Calculated properties

tetragonal Co$_{4}$Pt$_{5}$Ni(110) surface (space group P4/mmm), 3.8 Å thin film
functional: HSE06
remark: doubtful: the cells may be in different spin or electronic states, so their differences needn't come from the stated change
magnetic moment: 1.28 μB per atom

Ti3Mo2Si3C8 (space group P3m1)
functional: PBEsol
density of states within about 0.4 eV of the Fermi level: 0.342 states/eV per atom

tetragonal MoPtPdNi(110) surface (space group P4mm), 3.8 Å thin film
functional: PBEsol
surface energy: 2.47 J/m²

orthorhombic MgTe$_{2}$(010) surface (space group Pnnm), 10.6 Å thin film
functional: PBEsol
surface energy: 0.36 J/m²

tetragonal Ni$_{4}$Cu(110) surface (space group I4/m), 7.8 Å thin film
functional: HSE06
remark: doubtful: the cells may be in different spin or electronic states, so their differences needn't come from the stated change
density of states within about 0.2 eV of the Fermi level: 0.254 states/eV per atom
spin polarisation near the Fermi level: 2.09 %
largest spin moment on one atom: 1.014 μB

AlB2-type MgB2 (space group P6/mmm), (10-11) surface, 8.5 Å film
functional: HSEsol
computed band gap: 0.00 eV
experimental value: bulk MgB2 (P6/mmm): band gap = 0 eV (a metal, no gap)

monoclinic Ge$_{5}$Si$_{2}$C (space group Pm), As at the Ge position (site 3 of 5), 1/20 substitution
functional: r2SCAN
lattice constant a: 6.533 Å
lattice constant b: 3.848 Å
lattice constant c: 6.558 Å
mean distance from the doped site to its 4 nearest neighbours: 2.530 Å
change in volume per atom: 1.079 %

trigonal CaInGaF$_{6}$ (space group P312), neutral interstitial H, 27-atom simulation cell
functional: HSE06
computed widest gap near the Fermi level: 2.257 eV
computed gap between filled and empty levels: 1.769 eV
net spin moment of the cell: 1 μB
largest spin moment on one atom: 0.101 μB

cubic PtGaGe(110) surface (space group F-43m), 4.2 Å thin film
functional: PBEsol
density of states within about 0.2 eV of the Fermi level: 0.390 states/eV per atom

tetragonal AuCuIn$_{4}$ (space group P4/mmm)
functional: SCAN
density of states within about 0.4 eV of the Fermi level: 0.336 states/eV per atom

trigonal SrMg$_{3}$Cu$_{8}$ (space group P3m1), Cd at the Mg position (next to 12 Cu and 4 Mg), 1/9 substitution
functional: PBEsol
substitution energy: 0.28 eV

tetragonal Mg$_{2}$Au$_{9}$Ag (space group P4/mmm), Pb at the Mg position, 1/4 substitution
functional: r²SCAN-L
remark: doubtful: it includes the strain energy of another functional's geometry
substitution energy: 1.93 eV

monoclinic Zr$_{3}$Ta$_{5}$C$_{8}$ (space group Cm), neutral Zr-on-Ta antisite (site 3 of 5), 48-atom simulation cell
functional: HISS
density of states within about 0.4 eV of the Fermi level: 0.202 states/eV per atom

1T-Ta$_{2}$CS$_{2}$, two-dimensional (2D) nanosheet, 3L
functional: r²SCAN+D3(BJ)
mean distance to the nearest neighbour: 2.328 Å
height between the outermost atoms: 22.75 Å
mean spacing of the layers: 8.590 Å

Zn5S2Se3 (space group Cm), P substituting for Se (site 2 of 3), 1 in 9
functional: HSE06
computed widest gap near the Fermi level: 2.361 eV
computed gap between filled and empty levels: 0.000 eV
experimental value: ZnS0.4Se0.6 (alloy, F-43m): band gap = 2.83 eV (film, optical transmittance)

orthorhombic TaNb$_{2}$Mo$_{3}$ (space group Pmma)
functional: SevenNet-0 (machine-learned potential)
shear modulus (Hill average): 34.29 GPa
Young's modulus (Hill average): 97.89 GPa
Poisson's ratio (Hill average): 0.427
longitudinal speed of sound in a polycrystal: 5.039 km/s
transverse speed of sound in a polycrystal: 1.793 km/s
elastic Debye temperature: 236.0 K

triclinic SrPd$_{2}$Bi$_{2}$ (space group P-1), neutral Pd self-interstitial, supercell size: 30 atoms, reference: pure elements
functional: rev-vdW-DF2
remark: doubtful: it includes the strain energy of another functional's geometry
formation energy: 0.27 eV

SnGe11 (space group R3), N substituting for Ge (site 2 of 7), 1 in 44
functional: LDA
density of states within about 0.4 eV of the Fermi level: 0.116 states/eV per atom

orthorhombic Cd$_{2}$HgTe$_{3}$ (space group Pmn2$_{1}$), Zn at the Cd position (site 1 of 2), 1/8 substitution
functional: HSE06
computed widest gap near the Fermi level: 0.893 eV
computed gap between filled and empty levels: 0.893 eV

CsMg3CdAs3 (space group Pmm2), neutral As-on-Mg antisite (site 1 of 3), 32-atom cell, from the pure elements
functional: SCAN
remark: doubtful: it includes the strain energy of another functional's geometry
formation energy: 2.43 eV

ScZn2 (space group P63/mmc), (10-10) surface, 9.0 Å film
functional: vdW-DF-C09
remark: doubtful: it includes the strain energy of another functional's geometry
surface energy: 1.91 J/m²

Zr$_{4}$NbC$_{4}$, film, in (001) orientation,, thickness: approx. 9 Å, indexing: ordered cell
functional: HSEsol
remark: doubtful: this k-mesh is coarse for a metal
work function: 3.45 eV

tetragonal SrIr$_{2}$SnSb (space group P4/nmm)
functional: r²SCAN-L
remark: doubtful: it includes the strain energy of another functional's geometry
formation energy: -0.54 eV per atom

YIrPtSi2 (space group P4/nmm)
functional: PBEsol
remark: without LO-TO splitting
highest zone-center phonon: 462 cm⁻¹

ZrTi2V (space group P4/mmm)
functional: r²SCAN-L
density of states within about 0.4 eV of the Fermi level: 1.571 states/eV per atom

La7In (space group Fm-3m), Pb substituting for In, 1 in 4
functional: PBEsol
density of states within about 0.4 eV of the Fermi level: 1.397 states/eV per atom

laurite (RuS$_{2}$), (110) facet, 7.9 Å thin film
functional: MS2
remark: doubtful: it includes the strain energy of another functional's geometry
surface energy: 2.06 J/m²

tetragonal NiAl$_{8}$ (space group I4/mmm), Ga at the Al position (next to 11 Al and 1 Ni), 1/24 substitution
functional: OFR2
remark: doubtful: it includes the strain energy of another functional's geometry
substitution energy: 0.21 eV

orthorhombic TeO$_{2}$ (space group Fdd2)
functional: r²SCAN+D4
volume: 15.6 Å³ per atom
experimental value: TeO2 (P41212): volume = 14.70 Å³/atom (diffraction)

cubic Cs$_{2}$MnCl$_{6}$ (space group Fm-3m)
functional: DSH
computed gap between filled and empty levels: 3.238 eV
largest spin moment on one atom: 3.903 μB

monoclinic Li$_{3}$TaO$_{4}$ (space group P2/c), Mg at the Li position (site 3 of 3), 1/12 substitution
functional: LDA
remark: doubtful
net spin moment of the cell: 0.435 μB
largest spin moment on one atom: 0.083 μB

WMoGe2Si2 (space group Amm2), (010) surface, 9.2 Å film
functional: r²SCAN+SOC
remark: doubtful
density of states within about 0.2 eV of the Fermi level: 0.430 states/eV per atom